Q: What does DFT-r2SCAN give for SrC$_{6}$ [Pm-3m] (remark: doubtful)?
A: The atomic volume is 9.9 Å³ per atom.

Task: estimate the PET-OMat-S+D3(BJ) (machine-learned potential) result for SbNO2F6 [Cmmm] (at 8 GPa).
Answer: atomic volume 11.4 Å³ per atom

Q: What does MACE-MPA-0 (machine-learned potential) give for Mg$_{2}$AgAuS$_{4}$ [Cmmm]?
A: The atomic volume is 20.9 Å³ per atom.

Task: estimate the DFT-r2SCAN result for HgRu$_{2}$P [Cmcm].
Answer: atomic volume 15.6 Å³ per atom

In experiments on V2C (Pbcn), the volume is 10.99 Å³/atom (diffraction).
Task: estimate the PET-MAD-S 1.6 (machine-learned potential) result for V$_{2}$C [P-3m1].
Answer: atomic volume 10.7 Å³ per atom

Q: What does PET-OMat-S (machine-learned potential) give for BaMg$_{2}$LaFe [P4/mmm] (P4/mmm ordered phase)?
A: The atomic volume is 28.8 Å³ per atom.

Q: What does HISS give for Ba3GeAlSn2 [Imm2] (-4.5% uniaxial strain along [100])?
A: The atomic volume is 33.9 Å³ per atom.

Task: estimate the MACE-MPA-0 (machine-learned potential) result for gamma TiAl.
Answer: atomic volume 16.1 Å³ per atom

Q: What does PET-OMAD-S (machine-learned potential) give for BaNa2GeSSe3 [Cm]?
A: The atomic volume is 25.7 Å³ per atom.

Task: estimate the DFT-r2SCAN result for Ta$_{4}$Nb$_{3}$W [P4/mmm] (+0.8% axial strain in the [100] direction).
Answer: atomic volume 17.8 Å³ per atom

Task: estimate the DFT-r2SCAN result for Pb3SnS4 [P4/mmm] (P4/mmm order).
Answer: atomic volume 26.2 Å³ per atom

Q: What does rev-vdW-DF2 give for VOBr$_{3}$ [Aem2]?
A: The atomic volume is 30.9 Å³ per atom.

In experiments on Si (Ia-3), the volume is 18.26 Å³/atom (diffraction).
Task: estimate the MS0 result for BC8 Si.
Answer: atomic volume 18.2 Å³ per atom

Task: estimate the DFT-PBEsol result for Ca$_{2}$SiS$_{4}$ [P2$_{1}$/m].
Answer: atomic volume 21.5 Å³ per atom

Task: estimate the DFT-HSE06 result for Rb2KNF6 [Fm-3m].
Answer: atomic volume 16.2 Å³ per atom

Measurements on CeSF (P4/nmm) find a volume of 18.58 Å³/atom (diffraction).
Task: estimate the DFT-PBEsol result for CeSF [P6$_{3}$/mmc].
Answer: atomic volume 17.9 Å³ per atom

Q: What does GFN1-xTB (tight binding) give for TaRu8 [I4/mmm] (-0.5% uniaxial strain along [001])?
A: The atomic volume is 14.0 Å³ per atom.

Task: estimate the WC result for AuPb [P6$_{3}$/mmc].
Answer: atomic volume 24.9 Å³ per atom

Q: What does DFT-PBEsol give for Rb2TeSeS4 [P1]?
A: The atomic volume is 30.4 Å³ per atom.

Q: What does DFT-HSE06 give for Ge$_{6}$SnSi$_{3}$C$_{6}$ [Pm] ((001) plane strained biaxially by -1%)?
A: The atomic volume is 13.8 Å³ per atom.

Q: What does DFT-PBEsol give for Ga$_{4}$SbAs$_{3}$ [Pm]?
A: The atomic volume is 24.1 Å³ per atom.

Task: estimate the DFT-r2SCAN result for V$_{6}$NO [R-3].
Answer: atomic volume 11.3 Å³ per atom

Task: estimate the DFT-PBEsol result for Y$_{2}$IrPd$_{3}$ [R-3m] (under 4 GPa).
Answer: atomic volume 17.5 Å³ per atom

Q: What does PET-OMat-S (machine-learned potential) give for Ta7V [Pmmm] (-1.6% biaxial strain in the (100) plane)?
A: The atomic volume is 17.5 Å³ per atom.

Task: estimate the PET-OMat-S (machine-learned potential) result for Fe$_{3}$Au$_{5}$ [Cmmm].
Answer: atomic volume 16.0 Å³ per atom

Q: What does DFT-PBEsol give for CsGaSe$_{2}$ [C2/c]?
A: The atomic volume is 33.3 Å³ per atom.

Q: What does DFT-PBEsol give for Sb$_{3}$Al$_{5}$PAs$_{7}$ [R3m]?
A: The atomic volume is 25.7 Å³ per atom.

Task: estimate the DFT-PBEsol result for Ta$_{6}$ZrRu [I4/mmm].
Answer: atomic volume 17.3 Å³ per atom

Task: estimate the DFT-r2SCAN result for Ga5NPAs3 [P1] (Cm order with 37% unlike pairs).
Answer: atomic volume 19.5 Å³ per atom

Task: estimate the DFT-PBEsol result for Ti$_{5}$Pd [P4/mmm] (+1.6% axial strain in the [001] direction).
Answer: atomic volume 16.1 Å³ per atom

In the lab, C11H8BrN3O (P-1) at ambient pressure shows a volume of 10.68 Å³/atom (120 K, diffraction).
Task: estimate the rVV10 result for C$_{11}$H$_{8}$BrN$_{3}$O [P-1] (under 1 GPa).
Answer: atomic volume 9.8 Å³ per atom

Q: What does DFT-PBEsol give for Pb$_{2}$SnZnTe$_{4}$ [P4/mmm] (under 8 GPa)?
A: The atomic volume is 26.6 Å³ per atom.